When LuP3O9 [Cc, No. 9] is calculated with r²SCAN, of the electrons alone, at long wavelengths, the birefringence is 0.022 and the refractive index is 1.572.
When SrBiO3 [P21/c] is calculated with HSE06 (remark: without LO-TO splitting), the top optical phonon is 588 cm⁻¹.
When Zr2TaC2 [C2/m, No. 12] is calculated with r²SCAN, the bulk modulus is 191 GPa.
We ran HSE06 on SrTeO4 [Pbcn, No. 60] and found that its calculated least direct gap is 4.46 eV, its calculated band gap with spin-orbit coupling is 4.44 eV, its density is 5.01 g/cm³ and its energy above competing phases is -130 meV/atom.
When Lu3CuO6 [P-1, No. 2] is calculated with r²SCAN+U, of the electrons alone, at long wavelengths, the birefringence is 0.613 and the refractive index is 2.464.
When CaSiO3-walstromite is calculated with r²SCAN, the lattice thermal conductivity in its best direction at 300 K by the Boltzmann equation in r2SCAN is 3.69 W/(m K).
When Ca2FeO3Cl [P4/nmm] is calculated with r²SCAN, the volume is 14.3 Å³ per atom. In the lab, it shows a volume of 14.44 Å³/atom (diffraction).
When DyFe2Si2 (116) [I4/mmm, No. 139] is calculated with r²SCAN, the work function is 4.03 eV.
When wurtzite CdO is calculated with HSE06, the net moment is 0.00 μB per atom.
When V3Mn4Al [Im-3m, No. 229] is calculated with r²SCAN+rVV10, the net moment is 0.50 μB per atom.
We ran r²SCAN on Ba4Rh3C5 [C2/m, No. 12] and found that its ratio of the second-greatest to the greatest of the three principal plasma energies is 0.62, its share of sunlight that a flat surface absorbs is 61 %, its transmittance of daylight through a film 200 nm thick is 0.00 %, its plasmonic quality −ε1/ε2 at 555 nm is 0.00, its reflectance at 555 nm is 38 % and its contrast of the reflectance between polarisations at 555 nm is 13 points.
We ran r²SCANh on 1:2 ordered perovskite Ba3MgNb2O9 and found that its electronic permittivity is 4.29, its lowest optical vibration at Γ is 101 cm⁻¹ and its highest vibration at Γ, with the longitudinal shift is 805 cm⁻¹.
We ran HSE06 on Zn2GeS4 [I-4] and found that its least vertical distance from the electrons' band to the next, near its edge, in HSE06, up to 5 eV is 0.78 eV.
We ran r²SCAN on Ca2NiPd2 (010) [Cmce, No. 64] (spin-unpolarized) and found that its work function is 2.80 eV.
When the (530) surface of Mg5Se4S [Cmc21] is calculated with r²SCAN, the surface energy is 0.53 J/m².
When Ag3SnAs7 [P21/m, No. 11] is calculated with Boltzmann equation in the hybrid HSE06, the share of the lattice thermal conductivity that is tunnelling between modes at 300 K by the Boltzmann equation in HSE06 is 6.82 %, the ratio of the lattice thermal conductivity in HSE06 at 300 K in the best direction to that in the worst is 1.26, the lattice thermal conductivity in HSE06 at 300 K in the worst direction is 2.00 W/(m K), the mean width of the phonons, as a share of their frequency, in HSE06 at 300 K is 2.3 % and the mean lattice thermal conductivity at 300 K by the Boltzmann equation in HSE06 is 2.26 W/(m K).
We ran r²SCAN+rVV10 on AgAlTe2 [I-42d, No. 122] and found that its lowest optical vibration at Γ is 29 cm⁻¹, its highest vibration at Γ, with the longitudinal shift is 332 cm⁻¹ and its largest principal static permittivity is 9.43.
We ran r²SCAN+U on BaMn6O12 [C2/m] and found that its shear modulus is 47 GPa and its Young's modulus is 128 GPa.
We ran r²SCAN on shandite-type Rh3Tl2S2 and found that its energy of formation is -0.40 eV per atom.
We ran r²SCAN+rVV10 on Sr6Sb3O [Cmc21, No. 36] and found that its volume is 37.5 Å³ per atom.
When NbMoS4 [R3m] is calculated with r²SCAN, from the optical spectrum, the plasma energy of the free electrons is 2.30 eV.
When BaMgO2 [P3121, No. 152] is calculated with B3LYP (remark: without LO-TO splitting), the top optical phonon is 619 cm⁻¹.
We ran r²SCAN's bands fitted to HSE06's (with spin-orbit coupling) on As2Se3 [Pnma, No. 62] and found that its band gap of the bands used, in HSE06 with spin-orbit coupling is 1.15 eV.
We ran r²SCAN on BaMgIn3 [I-4m2] and found that its energy of formation is -0.50 eV per atom.
When Cu2ZnSiTe3S [Cm, No. 8] is calculated with HSE06, the energy of formation is -0.38 eV per atom.
We ran r²SCAN on Y2NiIn8 (100) [P4/mmm, No. 123] (spin-unpolarized) and found that its surface energy is 0.84 J/m².
When the (212) surface of HfZnAl2 [P4/mmm] is calculated with r²SCAN, the work function is 4.20 eV.
When Ti3ON [Imm2, No. 44] (spin-orbit: if heavy) is calculated with isotropic Eliashberg theory in r²SCAN, the superconducting temperature by isotropic Eliashberg theory in r2SCAN, with any correction for spin-orbit coupling is 6.1 K.
When MgGa2SiN4 [Pmn21, No. 31] is calculated with DD-RSH-CAM with spin-orbit coupling, the calculated band gap is 5.13 eV.
We ran r²SCAN on Zn2SiS4 [I-4, No. 82] (temperature: 300) and found that its lattice thermal conductivity in its best direction at 300 K by the Boltzmann equation in r2SCAN is 11.13 W/(m K), its mean lattice thermal conductivity with one isotope of each element at 300 K by the Boltzmann equation in r2SCAN is 11.14 W/(m K), its share of the heat-carrying phonons' scattering that is by four-phonon collisions at 300 K by the Boltzmann equation in r2SCAN is 6.0 %, its free path beyond which half of the heat is carried at 300 K by the Boltzmann equation in r2SCAN is 195.4 nm, its lattice thermal conductivity along a at 300 K by the Boltzmann equation in r2SCAN is 11.13 W/(m K) and its lattice thermal conductivity along b at 300 K by the Boltzmann equation in r2SCAN is 11.13 W/(m K).
When In2CS [I-42d, No. 122] is calculated with r²SCAN, the lattice thermal conductivity in its best direction at 300 K by the Boltzmann equation in r2SCAN is 16.65 W/(m K).
When Bi14WO24 (-111) [P1, No. 1] is calculated with r²SCAN, the surface energy is 0.25 J/m².